{"compound": "PbVP2O8", "space_group": "C2/c", "method": "PBE+U", "E_form [eV per atom]": -2.6}
{"compound": "GeSi7", "space_group": "Amm2", "system": "under an applied pressure of 1.5 GPa", "method": "GFN1-xTB (tight binding)", "atomic volume [Å^3/atom]": 22}
{"compound": "CsRbSCl6", "space_group": "P42/mmc", "method": "WC", "E_form [eV per atom]": -1.3}
{"compound": "γ-ZrH", "space_group": "P42/mmc", "system": "at 6 GPa", "experimental value": "ZrH (P42/mmc) at ambient pressure: volume = 13.01 Å³/atom (diffraction)", "method": "PET-OMat-S (machine-learned potential)", "atomic volume [Å^3/atom]": 12}
{"compound": "κ-Co3AlC", "method": "DFT (PBE)", "D_calc [g/cm³]": 6.967, "mean nearest-neighbour (NN) spacing [Å]": 2.013, "a [Å]": 3.719, "⟨dNN⟩ (Al site, 12-fold coordination) [Å]": 2.630}
{"compound": "YSc2In2N5", "space_group": "Imm2", "system": "biaxial ε∥ = +2%, (001) plane", "method": "DFT (PBEsol)", "calculated smallest direct gap [eV]": 1.057}
{"compound": "MnCrC2O6", "space_group": "R-3", "method": "PET-OMat-S (machine-learned potential)", "atomic volume [Å^3/atom]": 11}
{"compound": "ZrNbP", "space_group": "Pnma", "system": "(001)-plane biaxial strain: +2.4%, cell clamped out of plane", "method": "DFT (PBEsol)", "mean nearest-neighbour (NN) spacing [Å]": 2.626, "shortest Nb–neighbor distance in the first coordination shell [Å]": 2.558, "maximum distance from Nb to its first-shell neighbors [Å]": 2.816}